BiInTi6 (Pm-3, no. 200)
functional: PBEsol
V/N: 18 Å^3/atom

Hg3La (P63/mmc, no. 194)
functional: r2SCAN
V/N: 26 Å^3/atom

γ-Sr2GeSe4
functional: r2SCAN
V/N: 29 Å^3/atom
experiment: volume = 28.70 Å³/atom (diffraction)

Ga2FeHf6 (P-62m, no. 189)
functional: r2SCAN
V/N: 19 Å^3/atom